niobium diphosphide (Immm)
functional: WC
electronic density of states near the Fermi level (within about 0.2 eV): 0.144 states/eV per atom

ordered Ga0.25Al0.75 (Cmmm)
functional: DFT (r2SCAN)
formation energy per atom: 0.0 eV/atom

B2 O4 S1 Se1 Y2 (Cm)
functional: DFT (r2SCAN)
electron effective mass: 1.21 m₀

La4 O3 Se1 (Pm-3m)
functional: optPBE-vdW
incompressibility: 97 GPa

Mg2 N4 Ta1 Ti1 (P2/m)
functional: DFT (PBEsol)
θD^el: 739.7 K

Li1 N1 O1 Pb1 (R3m)
functional: PET-OMat-S (machine-learned potential)
lowest q = 0 optical phonon frequency ν_opt (minus sign if imaginary): 104.8 cm^-1
average lattice thermal conductivity at 300 K: 8.863 W m⁻¹ K⁻¹
phonon thermal conductivity perpendicular to the c-axis at 300 K: 10.62 W m⁻¹ K⁻¹
lattice thermal conductivity κL along c at 300 K: 5.346 W m⁻¹ K⁻¹
isotopically pure lattice thermal conductivity κ_pure at 300 K, averaged over x, y and z: 8.895 W m⁻¹ K⁻¹

Mg2Si (Fm-3m), +3% biaxial strain in the (110) plane, other dimensions held
functional: WC
energy relative to the unstrained structure: 15.43 meV atom⁻¹
direction-averaged in-plane stress σip (positive for tension): 3.699 GPa

Y3SbTe2 (Immm)
functional: hybrid DFT (HSE06)
lowest q = 0 optical phonon frequency ν_opt (minus sign if imaginary): 50.53 cm^-1

PtAl (P3m1)
functional: WC
atomic volume: 15 Å^3/atom

La4Zn3Ga (R-3m)
functional: PET-OMAD-S (machine-learned potential)
C11: 81.13 GPa
C12: 43.09 GPa
C13: 31.98 GPa
C33: 92.60 GPa
C44: 8.65 GPa

strontium nickelate (Pm-3m)
functional: HSE12s
calculated band-gap energy: 0.0 eV

Cs3 Nb1 Se1 Te3 (R3m)
functional: WC
remark: doubtful: it includes the strain energy of another functional's geometry
formation energy per atom: -0.9 eV/atom

ordered Cd0.8Zn0.2S0.8Se0.2 (R3m)
functional: DFT (r2SCAN)
hole eff. mass (directional harmonic avg.): 0.353 m₀

Hf1 P6 Sc3 Zr2 (C2/m)
functional: hybrid DFT (HSE06)
formation energy per atom: -1.6 eV/atom

Ga1 Li2 Te4 Tl1 (I-4)
functional: evGW0@r2SCAN
calculated direct band gap: 2.154 eV

Bi1 Li1 S1 Se1 (R3m)
functional: hybrid DFT (HSE06)
calculated direct band gap: 1.820 eV

La1 Pt4 Zn1 (P-6m2)
functional: DFT (PBEsol)
lowest q = 0 optical phonon frequency ν_opt (minus sign if imaginary): 30.06 cm^-1

gamma′-trinickel aluminide
functional: PBEsol+SOC
electronic density of states near the Fermi level (within about 0.2 eV): 0.925 states/eV per atom
largest local spin magnetic moment μ_spin: 0.237 Bohr magnetons
maximum absolute local orbital moment: 0.015 Bohr magnetons
experiment: ordered moment 0.075 μB (cubic Cu3Au type (L1_2), for Ni, magnetisation)

Bi1 Ca2 Li2 Sb1 (P-6m2)
functional: SG4
C44: 33.32 GPa
Poisson's ratio (Voigt–Reuss–Hill average): 0.178
longitudinal wave velocity of the polycrystalline aggregate: 4.011 km s⁻¹
transverse acoustic velocity vT in polycrystalline form: 2.511 km s⁻¹
θD^el: 283.4 K

Cs4SSe (R-3m)
functional: DFT (PBEsol)
hole eff. mass (directional harmonic avg.): 1.926 m₀
Hill-averaged shear modulus GH: 5.75 GPa
polycrystalline Young's modulus (Hill): 15.26 GPa
C11: 21.75 GPa
C12: 10.64 GPa

orthorhombic VIr
functional: DFT (r2SCAN)
remark: without LO-TO splitting
highest-frequency Γ mode without LO–TO splitting: 348 cm^-1

As2 F2 O6 Ti1 (P-3m1)
functional: rVV10
remark: without LO-TO splitting
highest-frequency Γ mode without LO–TO splitting: 955 cm^-1

Cu3 Rb1 S2 (C2/m)
functional: DFT (r2SCAN)
atomic volume: 19 Å^3/atom

GaAlB3N5 (R3m), at 20 GPa
functional: BEEF-vdW
atomic volume: 7 Å^3/atom

Al1 Cl6 Ru1 (R-3m)
functional: hybrid DFT (HSE06)
remark: not the ground state
largest local spin magnetic moment μ_spin: 0.868 Bohr magnetons

Sc4AlGa3 (Cm), at 10 GPa
functional: SG4
atomic volume: 17 Å^3/atom

NdIr2 (Fd-3m)
functional: DFT (r2SCAN)
electronic density of states near the Fermi level (within about 0.2 eV): 1.716 states/eV per atom
spin polarisation near the Fermi level: 76.68 %
largest local spin magnetic moment μ_spin: 2.981 Bohr magnetons

Cl6 Hg1 Na2 Sn1 (R3)
functional: PET-MAD-S 1.6 (machine-learned potential)
atomic volume: 27 Å^3/atom

tetragonal YC2 (I4/mmm), +1% biaxial strain in the (001) plane
functional: SOGGA
remark: without LO-TO splitting
highest-frequency Γ mode without LO–TO splitting: 1640 cm^-1

CaSe (F-43m)
functional: DFT (r2SCAN)
highest phonon frequency at q = 0 for the cell used in the calculation: 226.4 cm^-1

In3Ga3N5As (P3m1)
functional: PET-OMat-S (machine-learned potential)
remark: doubtful: the cell is unstable against strain in DFT
C11: 181.7 GPa
C12: 74.57 GPa
C13: 30.73 GPa
C33: 109.7 GPa
C44: -25.44 GPa

nickel niobate (C2/m)
functional: PET-OMat-S (machine-learned potential)
incompressibility: 106 GPa